Calculations on BiCuO2 (#11) with PBEsol+U+D3 yield a volume of 16 Å³ per atom. Calculations on PbB2Se4 (#97) with MACE-MPA-0 (machine-learned potential) yield a shear modulus (Hill average) of 19.04 GPa, a Young's modulus (Hill average) of 49.53 GPa, an elastic constant C11 of 55.15 GPa, an elastic constant C12 of 39.56 GPa, an elastic constant C13 of 19.70 GPa and an elastic constant C33 of 110.3 GPa. Calculations on CBrN (P4/nmm) (at 0.5 GPa) with HSE06+D3 yield a lattice constant a of 4.908 Å, a lattice constant c of 5.737 Å, a density of 2.545 g/cm³, a mean distance to the nearest neighbour of 1.362 Å, a shortest distance from C to its first shell of neighbours of 1.157 Å and a longest distance from C to its first shell of neighbours of 1.157 Å. As measured, CBrN (Pmmn) at ambient pressure has a density of 2.015 g/cm³ (293 K). With r2SCAN+SOC, we obtain for CrNaSe2 (#164) (at a pressure of 3 GPa) a net moment of 0.8 μB per atom. Measurements on CrNaSe2 (R-3m) at ambient pressure find a saturation moment per atom of 0.75 μB (single crystal, in a saturating field, 2 K, SQUID magnetometry).